Simulation summary

Within HSE, Ti2Cu3 in P4/nmm (+1.2% biaxial strain parallel to (001)) is found to have a V/N of 13.9 A^3/atom. In experiments on unstrained Ti2Cu3 (P4/nmm), the volume is 13.67 Å³/atom (diffraction).
Within Stillinger-Weber (force field), Zn4SSe2Te in Pmm2 (under an applied pressure of 2 GPa) is found to have a V/N of 23.0 A^3/atom.
Within PET-MAD-S 1.6 (machine-learned potential), C14H18Br2At2N2 in P-1 (+1.5% uniaxial deformation along [100]) is found to have a V/N of 14.1 A^3/atom.
Within PET-MAD-S 1.6 (machine-learned potential), Ni12AlP3 in P4/mmm (+0.8% biaxial strain parallel to (100)) is found to have a V/N of 10.5 A^3/atom.
MoCrPt6 in P4/mmm was studied in GGA-PBEsol, where its V/N equals 14.8 A^3/atom.
C2H9N4O4Sb in Cc was studied in SevenNet-0+D3(BJ) (machine-learned potential), where its V/N equals 9.3 A^3/atom.
Within r²SCAN, cubic BaSi2 is found to have a V/N of 25.5 A^3/atom. As measured, BaSi2 (P-3m1) has a volume of 25.20 Å³/atom (diffraction).
TiZnAl in P63/mmc (-2% uniaxial strain along [1-100]) was studied in GGA-PBEsol, where its V/N equals 14.9 A^3/atom.
Mg4IrPtAl2 in P-6m2 was studied in WC, where its V/N equals 17.6 A^3/atom.
Within GGA-PBEsol, Cd2N in Pbcn is found to have a V/N of 16.5 A^3/atom.
Within r²SCAN, Ba2RuPbS6 in P4/mmm (under an applied pressure of 4 GPa) is found to have a V/N of 23.8 A^3/atom.
Within GGA-PBEsol, Ga in R-3m (-2.25% biaxial strain parallel to (0001)) is found to have a V/N of 21.2 A^3/atom. Measurements on unstrained Ga (Cmcm) find a volume of 18.68 Å³/atom (257 K, diffraction).